Calculated properties

β-trisilicon tetranitride by SCAN => calculated smallest direct gap 5.086 eV [measured: Si3N4 (Fd-3m): band gap = 4.85 eV (powder, soft X-ray emission and absorption)]
BiSb₃Te₆ in Cm, Bi_Sb× defect (site 3 of 3), pure-element reservoirs, 30-atom supercell by PBE+D3 (remark: doubtful: it includes the strain energy of another functional's geometry) => formation energy -0.2 eV
HfZrSi₂O₈ in I4̄m2, V_Si× defect (site 1 of 2), calculated in a cell of 36 atoms by PBE+rVV10L => net spin moment of the cell 3.998 μB, largest spin moment on one atom 0.710 μB
SrCa₃O₄ in R3̄m, (112̄0) facet, 6.9 Å slab by PBE (remark: doubtful: it includes the strain energy of another functional's geometry) => surface energy 1.3 J/m2
CsCl-type ScRu, (110) facet, 11.3 Å slab by PBE => surface energy 1.8 J/m2
Ga2Al2PAs3 in R3m by LDA => formation energy -0.4 eV/atom
IrCu in P6̄m2, (112̄0) facet, 4.0 Å slab by WC => density of states within about 0.2 eV of the Fermi level 1.077 states/eV per atom
VCo₂NiSi₂ in P2₁/m by MACE-MPA-0 (machine-learned potential) => formation energy -0.5 eV/atom
GeSb₂Se₄ in R3m, isolated sheet, number of layers: 2 by rev-vdW-DF2 (remark: doubtful) => work function 5.8 eV
Pb₂SnSe₃ in Immm, (100) facet, 8.5 Å slab by PBEsol => calculated smallest direct gap 0.850 eV [measured: Pb2SnSe3 (alloy, Fm-3m): band gap = 0.1 eV (film, doped, 2 K, infrared Landau-level magneto-spectroscopy)]
C54-titanium disilicide, (001) facet, 10.7 Å slab by PBEsol => work function 3.6 eV [measured: TiSi2 (Fddd): work function = 3.95 eV]
In3Al3As2Sb4 in P3m1, neutral Al vacancy (site 2 of 3), 48-atom cell by r2SCAN (remark: doubtful: the moment doesn't fit the electron count, so bands are partly filled on this k-mesh) => net spin moment of the cell 0.778 μB, largest spin moment on one atom 0.073 μB
Ni₂GeSi in P2₁/m, (010) facet, 8.5 Å slab by MACE-MPA-0 (machine-learned potential) => surface energy 1.6 J/m2
zinc-blende hafnium(IV) carbide, Hfᵢ× defect, calculated in a cell of 32 atoms by PBEsol => calculated gap between filled and empty levels 0.000 eV
BiI3-type iron trichloride, isolated sheet, number of layers: 2 by r2SCAN+rVV10 (remark: not the ground state) => magnetic moment 1.2 μB/atom
FeNi₆In in P4/mmm, Co_Ni defect (next to 4 In and 8 Ni), with 16.7% cobalt by PBEsol => density of states within about 0.4 eV of the Fermi level 0.983 states/eV per atom, spin polarisation near the Fermi level -48.03 %, net spin moment of the cell 6.263 μB, largest spin moment on one atom 2.763 μB